{"formula": "K2PbPCl", "sg": "Cmmm", "xc": "DFT (LDA)", "volume [Å³ per atom]": 31}
{"formula": "CuAu-type InGaP2", "xc": "DFT-PBEsol", "volume [Å³ per atom]": 23}
{"formula": "1T-PtSe2", "sg": "P-3m1", "experimental value": "volume = 20.18 Å³/atom (diffraction)", "xc": "rev-vdW-DF2", "volume [Å³ per atom]": 21}
{"formula": "FeBi2Se4", "sg": "R-3m", "xc": "rev-vdW-DF2", "volume [Å³ per atom]": 26}
{"formula": "hexagonal GaN", "experimental value": "volume = 11.52 Å³/atom (diffraction)", "xc": "MACE-MPA-0+D3(BJ) (machine-learned potential)", "volume [Å³ per atom]": 11}
{"formula": "HfTiO4", "sg": "Pmmm", "xc": "LAK", "volume [Å³ per atom]": 12}
{"formula": "MnCdV2O7", "sg": "C2", "xc": "MACE-MPA-0 (machine-learned potential)", "volume [Å³ per atom]": 14}
{"formula": "V2SnMoO8", "sg": "Immm", "xc": "PET-OMat-S (machine-learned potential)", "volume [Å³ per atom]": 11}
{"formula": "NaLiNb2O6", "sg": "R3", "xc": "SevenNet-0 (machine-learned potential)", "volume [Å³ per atom]": 13}
{"formula": "CoPdGe2", "sg": "Pmn21", "xc": "PET-OMat-S (machine-learned potential)", "volume [Å³ per atom]": 15}
{"formula": "LiSrAlIn2P4", "sg": "P-42m", "xc": "DFT-PBEsol", "volume [Å³ per atom]": 24}
{"formula": "LaRuSi3", "sg": "I4mm", "xc": "PET-OMAD-S (machine-learned potential)", "volume [Å³ per atom]": 18}
{"formula": "NaBaBi", "sg": "P-62m", "experimental value": "volume = 36.16 Å³/atom (diffraction)", "xc": "PET-OMat-S+D3(BJ) (machine-learned potential)", "volume [Å³ per atom]": 36}
{"formula": "In4GaAlN6", "sg": "Cm", "xc": "PET-OMAD-S (machine-learned potential)", "volume [Å³ per atom]": 14}
{"formula": "ZrHfTi2O8", "sg": "P2", "xc": "MACE-MPA-0 (machine-learned potential)", "volume [Å³ per atom]": 13}
{"formula": "C54 TiSi2", "experimental value": "volume = 14.14 Å³/atom (diffraction)", "xc": "DFT-PBE", "volume [Å³ per atom]": 14}